| Crystal | Symmetry | Functional | Remark | Result | experiment |
|---|---|---|---|---|---|
| CeB6 | Pm-3m | PBE | - | unit cell dimension a 4.118 Å | a = 4.139 Å (CaB6 type) |
| cubic cerium(IV) oxide | - | PBE | - | unit cell dimension a 5.464 Å | a = 5.411 Å (cerianite) |
| AlB2-type TaB2 | P6/mmm | SCAN | - | unit cell dimension a 3.071 Å; cell parameter along the c axis 3.316 Å | a = 3.096, c = 3.224 Å (polycrystal, X-ray diffraction) |
| tetragonal erbium orthophosphate (ErPO4) | I41/amd, #141 | LAK | - | unit cell dimension a 6.861 Å; cell parameter along the c axis 6.007 Å | a = 6.851, c = 5.997 Å (diffraction) |
| tetragonal Rb2Cu2TiS4 | P42/mcm, #132 | PBE | - | unit cell dimension a 5.647 Å; cell parameter along the c axis 13.441 Å | a = 5.605, c = 13.154 Å (153 K, X-ray diffraction) |
| CrB-type ZrPd | - | r2SCAN | - | unit cell dimension a 3.374 Å; lattice parameter b 10.415 Å; cell parameter along the c axis 4.335 Å | - |
| cubic Ru2VSi | Fm-3m, #225 | PBEsol | - | unit cell dimension a 5.872 Å | - |
| AuCu3-type LaPd3 | - | BEEF-vdW | - | unit cell dimension a 4.273 Å | a = 4.233 Å (ordered Cu3Au type) |
| hexagonal PrNi5 | P6/mmm, #191 | RPBE | - | unit cell dimension a 5.041 Å; cell parameter along the c axis 4.010 Å | a = 4.957, c = 3.976 Å (CaCu5 type) |
| anti-NiAs-type chromium monohydride | - | OFR2 | - | unit cell dimension a 2.646 Å; cell parameter along the c axis 4.305 Å | a = 2.719, c = 4.433 Å (powder, 8 K, neutron diffraction) |
| lithium fluoride (LiF) | - | rev-vdW-DF2 | - | unit cell dimension a 4.033 Å | a = 4.03 Å (rock-salt) |
| orthorhombic Ag2Nb(S2)(P2S6) | Pnma, #62 | optB88-vdW | - | unit cell dimension a 12.236 Å; lattice parameter b 26.851 Å; cell parameter along the c axis 6.815 Å | a = 12.219, b = 26.372, c = 6.752 Å (diffraction, on the paper's own axes) |
| gray arsenic | R-3m, #166 | r2SCAN | it relaxed far from the starting structure | unit cell dimension a 3.589 Å; cell parameter along the c axis 15.343 Å | a = 3.76, c = 10.55 Å (α (A7), hexagonal axes) |
| orthorhombic copper(II) telluride | - | PBE+D3 | - | unit cell dimension a 3.150 Å; lattice parameter b 3.979 Å; cell parameter along the c axis 6.802 Å | a = 3.149, b = 4.086, c = 6.946 Å (on the paper's own axes) |
| MnV2O4 | Fd-3m | revPBE+D3 | D3 may have made this false | unit cell dimension a 8.408 Å | a = 8.522 Å (cubic spinel, 298 K) |
| sinoite (disilicon dinitride oxide) | - | revTPSS | - | unit cell dimension a 8.939 Å; lattice parameter b 5.530 Å; cell parameter along the c axis 4.870 Å | a = 8.891, b = 5.478, c = 4.83 Å (diffraction, on the paper's own axes) |